First-principles data

AM05 run on tetragonal dimanganese boride finished: enthalpy of formation = -0.52 eV per atom; vs experiment: formation enthalpy -91.6 kJ/mol, or -0.316 eV/atom (tetragonal, 298 K)
DFT-HSE06 run on O'3-NaNiO2 (C2/m) finished: enthalpy of formation = -1.35 eV per atom
OFR2 run on α-As2Te3 (C2/m) finished: enthalpy of formation = -0.01 eV per atom; vs experiment: formation enthalpy -37.656 kJ/mol (298.15 K)
BLYP run on stibnite Sb2S3 (Pnma) (remark: it relaxed far from the starting structure) finished: enthalpy of formation = -0.24 eV per atom; vs experiment: formation enthalpy -36 kcal/mol (298 K)
revPBE run on gamma-titanium aluminide finished: enthalpy of formation = -0.40 eV per atom; vs experiment: formation enthalpy -72.7 kJ/mol
DFT-PBE run on EuPd2Si2 (I4/mmm) finished: enthalpy of formation = -0.84 eV per atom
MACE-MPA-0 (a learned potential that was trained on PBE), at its own relaxed structure and not DFT's run on cubic zirconium nitride finished: enthalpy of formation = -1.69 eV per atom; vs experiment: formation enthalpy -365.5 kJ/mol (298 K)
DFT-HSE06 run on antifluorite Li2S (Fm-3m) finished: enthalpy of formation = -1.46 eV per atom; vs experiment: formation enthalpy -441 kJ/mol, or -1.52 eV/atom (298 K)
BEEF-vdW, with its ensemble's spread run on OsSe2 (Pa-3) finished: enthalpy of formation = -0.11 eV per atom; vs experiment: formation enthalpy -0.415 eV/atom (298 K)
r2SCAN-L run on SSeZr (P3m1) finished: enthalpy of formation = -1.63 eV per atom
rVV10 run on L12-ordered IrMn3 finished: enthalpy of formation = -0.19 eV per atom
r2SCAN+rVV10 run on tetragonal thallium monoselenide (I4/mcm) finished: enthalpy of formation = -0.37 eV per atom; vs experiment: formation enthalpy -14.65 kcal/mol (298 K)
BEEF-vdW, with its ensemble's spread run on AlB2-type vanadium diboride (P6/mmm) finished: enthalpy of formation = -0.74 eV per atom; vs experiment: formation enthalpy -203.76 kJ/mol, or -0.70394 eV/atom (298 K)
B3LYP run on Bi2Ca (Cmcm) finished: enthalpy of formation = -0.55 eV per atom
HSE06, corrected for spin-orbit coupling run on uranium trisilicide (USi3) (Pm-3m) finished: enthalpy of formation = -0.45 eV per atom; vs experiment: formation enthalpy -128.9 kJ/mol (tellurium reaction calorimetry)
revTPSS run on Ag3PO4 (P-43n) finished: enthalpy of formation = -0.98 eV per atom; vs experiment: formation enthalpy -988.31 kJ/mol
DFT-r2SCAN run on γ-CsPbI3 (Pnma) finished: enthalpy of formation = -1.19 eV per atom; vs experiment: formation enthalpy -1.117 eV/atom (solution calorimetry in DMSO)
DFT-PBEsol run on GeIr (Pnma) finished: enthalpy of formation = -0.33 eV per atom; vs experiment: formation enthalpy -66.21 kJ/mol (direct synthesis calorimetry)
PBE0 run on orthorhombic La4310 (Cmce) finished: enthalpy of formation = -2.62 eV per atom
MS2 run on strontium chromate (SrCrO4) (P21/c) finished: enthalpy of formation = -2.40 eV per atom; vs experiment: formation enthalpy -1435 kJ/mol (monoclinic)
r2SCAN+rVV10 run on KBaB5O9 (P21/c) finished: enthalpy of formation = -2.77 eV per atom
PBE+D3 run on Ba9SrTi10O30 (P4) finished: enthalpy of formation = -3.19 eV per atom
DFT-PBE run on CeCoIn5 (P4/mmm) finished: enthalpy of formation = -0.26 eV per atom
DFT-PBE run on rock-salt thulium arsenide (Fm-3m) finished: enthalpy of formation = -1.51 eV per atom; vs experiment: formation enthalpy -72.8 kcal/mol (NaCl structure)